Computed values

| crystal | space group | case | theory | remark | result | experimental value |
|---|---|---|---|---|---|---|
| rhombohedral Sb₂Se₂Te | R3m | sheet, number of layers: 1 | PBE+D3(BJ) | doubtful | conduction band minimum below the vacuum level 4.67 eV | - |
| cubic HfMoCo₄ | F4̄3m | neutral molybdenum-on-cobalt antisite, 24 atoms per supercell, pure elements as reference | MACE-MPA-0 (machine-learned potential) | - | energy of formation 0.57 eV | - |
| β-MoTe₂ | - | tellurium-site arsenic (site 2 of 4), 6.25% As-doped | r²SCAN+D3(BJ) | - | D(E) averaged from about 0.4 eV below to about 0.4 eV above EF 0.304 states/eV per atom | - |
| orthorhombic Ta₂NbCN₂ | Amm2 | (010) facet, slab thickness = 18.5 Å | DFT (PBE) | - | nearest-neighbor distance averaged over all atoms 2.081 Å; distance between the top and bottom atomic planes of the slab 17.52 Å; closest atom–atom distance 1.979 Å | - |
| hexagonal Hf₃Sb₂S₃ | P6̄2m | (101̄0) facet, slab thickness = 12.5 Å | vdW-DF-cx | - | electron work function 4.26 eV | - |
| Lu2GeSiO7 | Cm | - | WC | - | average electron effective mass 0.43 m_e | - |
| alpha-Sn | - | (111) facet, slab thickness 3.8 Å, H-passivated | DFT (PBE) | - | conduction band minimum below the vacuum level 3.98 eV | - |
| monoclinic Ag₂CO₃ | - | - | DFT (PBEsol) | - | lattice constant a 3.131 Å; unit-cell parameter b 9.591 Å; c lattice constant 4.940 Å; mass per unit volume 6.201 g cm⁻³; nearest-neighbor distance averaged over all atoms 1.589 Å; β angle of the conventional unit cell 95.56 degrees | a = 4.852, b = 9.549, c = 3.254 Å (295 K, synchrotron X-ray powder diffraction, on the paper's own axes), density 6.08 g/cm³ (298 K) |
| delta-CsPbI₃ | Pnma | (010) facet, slab thickness = 4.8 Å | HSE06@PBE | - | calculated minimum direct band gap 3.888 eV | - |
| ScN | - | (110) film, thickness of about 10 Å, with substitution of the outermost Sc by Ti | DFT (PBEsol) | - | D(E) averaged from about 0.2 eV below to about 0.2 eV above EF 0.403 states/eV per atom; spin polarization P close to the Fermi level 39.38 %; largest atomic spin magnetic moment 0.335 Bohr magnetons | - |
| tetragonal ordered Hf₀.₅Ti₀.₅N | P4/mmm | - | DFT (PBE) | - | D(E) averaged from about 0.2 eV below to about 0.2 eV above EF 0.378 states/eV per atom; Fermi velocity averaged over the Fermi surface 7.844 10⁵ m/s | - |
| Si2CGe | P3m1 | Ga substituting for Si (4-fold site), 1 in 18 | DFT (PBE) | doubtful | D(E) averaged from about 0.4 eV below to about 0.4 eV above EF 0.239 states/eV per atom | - |
| Na2Li4InSb | R-3m | neutral Na vacancy, 32-atom cell | PBE+D3 | - | D(E) averaged from about 0.4 eV below to about 0.4 eV above EF 0.337 states/eV per atom | - |
| orthorhombic ordered Ge₀.₅Sn₀.₂₅Si₀.₂₅O₂ | Pmmm | - | SevenNet-0 (machine-learned potential) | - | G_Hill 116.8 GPa; Young's modulus (Voigt–Reuss–Hill average) 297.6 GPa; ω_max(Γ) of the simulation cell 856.7 cm^-1; GeSiO₄–GeSnO₄ mixing energy (Pmmm endmembers as reference) 28.16 meV per atom | - |
| monoclinic PtPdNi₂Si₄ | Pm | platinum-site cobalt, 1 of 4 replaced | DFT (PBE) | - | D(E) averaged from about 0.4 eV below to about 0.4 eV above EF 0.298 states/eV per atom | - |
| PdCu3 | P4/mmm | Au substituting for Pd, under -2% of biaxial strain in the (001) plane, 12.5% Au | DFT (PBEsol) | - | lattice constant a 3.583 Å; c lattice constant 3.775 Å; average bond length at the dopant site (12 nearest neighbors) 2.600 Å; relative change in volume per atom 0.518 % | - |